Computed values

Ni2PtBi6 in P-31m by r2SCAN+rVV10 → closest Ni–Bi contact distance 2.62 Å, closest Pt–Bi contact distance 2.78 Å
Li3Pm2DyS6 in C2/m by r2SCAN shifted to the HSE06 gap (remark: 4f levels left out) → direct-transition absorption onset at α = 1 × 10⁴ cm⁻¹ 3.62 eV, calculated offset of the absorption onset above the band gap 0.91 eV, direct-transition absorption onset at α = 10 × 10⁴ cm⁻¹ 3.70 eV, direct optical absorption coefficient α at λ = 589 nm 0.00 per μm, limiting efficiency of a 0.5-micrometre-thick solar cell based on the direct absorption spectrum 0.7 %
LaGeSi in Immm by DFT (r2SCAN) → interband contribution to ε2 at 3 eV 12, interband contribution to ε2 at 5 eV 7.9
La4AsNSe2 in P2/m by r2SCAN+rVV10 → reflectivity at 450 nm 25 %, reflectivity at 550 nm 21 %, reflectivity at 633 nm 13 %, reflectivity at 650 nm 11 %
BaAu6Al2Sn2 in P-1 by DFT (r2SCAN) → product of resistivity and electron mean free path along the least favourable axis 26.9 ×10⁻¹⁶ Ω m²
MgNi2AsO6 in P1 by r2SCAN+U → single-crystal elastic constant C11 339 GPa, single-crystal elastic constant C12 143 GPa, single-crystal elastic constant C13 112 GPa, single-crystal elastic constant C22 327 GPa, single-crystal elastic constant C23 105 GPa, single-crystal elastic constant C33 309 GPa
Cs3NaCu2Cl6 in P-3m1 by r2SCAN+SOC → hole-band spin splitting 0.00 meV, linear spin-splitting coefficient for holes 0.00 eV Å, spin splitting of the conduction band 0.00 meV, linear spin-splitting coefficient of the conduction band 0.00 eV Å
LiCrF4 in P21/c by r2SCAN+U → AFM–PM transition temperature TN 3.2 K, TMF 6.5 K, Curie–Weiss temperature -6.3 K
Au2InTe3 in Cc by r2SCAN+rVV10 (remark: metallic, and in good metals electrons carry most of the heat) → K/G 4.77, longitudinal sound velocity 3.04 km/s, transverse wave speed cT 1.23 km/s, mean acoustic wave velocity 1.39 km/s, θD 131 K, theoretical minimum κL 0.31 W/(m K)
V2W6Al in C2/m by DFT (r2SCAN) → mean Bader charge on vanadium atoms 0.78 e, mean Bader charge on tungsten atoms -0.46 e, mean Bader charge on aluminum atoms 1.21 e
AcPdIrO6 in P-31c by r2SCAN shifted to the HSE06 gap → calculated offset of the absorption onset above the band gap 0.10 eV, direct-transition absorption onset at α = 10 × 10⁴ cm⁻¹ 1.72 eV, direct optical absorption coefficient α at λ = 589 nm 3.1 per μm, limiting efficiency of a 0.5-micrometre-thick solar cell based on the direct absorption spectrum 19.7 %
Na3In3CrBr8 in C2/m by r2SCAN+U+rVV10 → magnetic polarization J 0.10 T
BaRhAl2 in Pnma by DFT (r2SCAN) → product of resistivity and electron mean free path along the least favourable axis 32.8 ×10⁻¹⁶ Ω m²
V2W3Cr in Cmmm by DFT (r2SCAN) → DOS at the Fermi level (SOC included) 0.45 per eV per atom, SOC-corrected cohesive energy 5.93 eV per atom
half-Heusler ZrCoSb by r2SCAN shifted to the HSE06 gap → static index of refraction (electronic only) 3.88, high-frequency relative permittivity 15.1, n(589 nm) 4.70, direct-transition absorption onset at α = 1 × 10⁴ cm⁻¹ 2.52 eV, calculated offset of the absorption onset above the band gap 0.96 eV, direct-transition absorption onset at α = 10 × 10⁴ cm⁻¹ 2.58 eV
Rb3Ag2CeBr9 in C2/m by hybrid DFT (HSE06) → calculated single-spin-channel band gap 3.82 eV
SmHoY2N4 in P2/m by DFT (r2SCAN) → density of states effective mass for electrons 0.53 mₑ, effective conduction band density of states (300 K) 9.7e+18 cm⁻³, energy distance from the lowest conduction band to the next 0.00 eV, hole effective mass mh* 0.50 mₑ, hole density-of-states effective mass 1.1 mₑ, effective valence band density of states (300 K) 2.7e+19 cm⁻³
Tl2(SeH)Cl in P21/m by r2SCAN+rVV10 → distance to the convex hull 36 meV/atom, cohesive energy 2.81 eV per atom, volumetric mass density 6.74 g/cc, formation energy with SOC -0.538 eV per atom
LaCoIn4 in Pmma by DFT (r2SCAN) → lanthanum 5d density of states at the Fermi energy per eV per lanthanum atom 0.40, lanthanum 4f density of states at the Fermi energy per eV per lanthanum atom 0.084, cobalt 3d density of states at the Fermi energy per eV per cobalt atom 0.55, indium 5s density of states at the Fermi energy per eV per indium atom 0.058, indium 5p density of states at the Fermi energy per eV per indium atom 0.10
Cu4O3 in I41/amd by hybrid DFT (HSE06) → calculated energy gap 2.50 eV; vs experiment: Cu4O3 (I41/amd): optical gap 1.37 eV (the onset of strong absorption, above a weaker tail, at room temperature, by optical absorption, on a film)
Ba2CeBe2P4 in C2/m by DFT (r2SCAN) → Ba 5p electron count per atom (filled states) 6.0, centroid of the occupied Ba 5p PDOS (E_VBM = 0) -13.17 eV, Ce 5d electron count per atom (filled states) 2.3, Ce 4f electron count per atom (filled states) 1.0, centroid of the occupied Ce 4f PDOS (E_VBM = 0) -0.65 eV, P 3p electron count per atom (filled states) 4.1
AgZn4Ga in F-43m by DFT (r2SCAN) → nearest-neighbour Zn–Zn distance 2.54 Å, closest Ag–Zn contact distance 2.98 Å, closest Zn–Ga contact distance 2.98 Å
GdNiSb2 in P4/nmm by DFT (r2SCAN) → closest Ni–Sb contact distance 2.53 Å, nearest-neighbour Sb–Sb distance 3.07 Å, closest Gd–Ni contact distance 3.16 Å
AgFe2GaTe4 in I-42m by r2SCAN+rVV10 → pressure coefficient of the band gap dE_g/dP -25.8 meV/GPa, calculated volume deformation potential of the band gap aV 1.28 eV, calculated derivative of the smallest direct gap with respect to ln V 0.94 eV, slope of ln(magnetic moment) vs. ln(volume) 0.35, bulk modulus of elasticity 49.5 GPa
EuAg in Pnma by DFT (r2SCAN) → interband contribution to ε2 at 3 eV 6.1, interband contribution to ε2 at 5 eV 3.0
K3NaMgCl6 in R-3c by r2SCAN+SOC → hole-band spin splitting 0.00 meV, linear spin-splitting coefficient for holes 0.00 eV Å, spin splitting of the conduction band 0.00 meV, linear spin-splitting coefficient of the conduction band 0.00 eV Å
Ca3IrAg in Fmmm by DFT (r2SCAN) → CIE L* 78, CIELAB a* 0.00, CIELAB b* (+ yellow, − blue) 7, CIELAB chroma C* 7
SrPd4Bi in F-43m by DFT (r2SCAN) → ħω_p 3.49 eV, √⟨v_F²⟩ 3.04 ×10⁵ m/s, bulk resistivity × electron mean free path 14.0 ×10⁻¹⁶ Ω m²
Na3ScCr2S6 in C2/m by DFT (r2SCAN) → electron effective mass m* 4.90 mₑ
La5Mg2 in C2/m by DFT (r2SCAN) → V/N 34.7 Å³ per atom
YbMgPd in Pnma by DFT (r2SCAN) → K0 64 GPa
Rb2AgPu3O12 in R-3m by r2SCAN+U → Vzz(Rb) 1.31 ×10²¹ V/m², rubidium electric field gradient (EFG) asymmetry parameter 0.00, absolute value of eQV_zz/h at the rubidium nucleus 4.23 MHz, highest pure quadrupole resonance frequency of rubidium 2.11 MHz, Vzz(Ag) 6.63 ×10²¹ V/m², silver electric field gradient (EFG) asymmetry parameter 0.00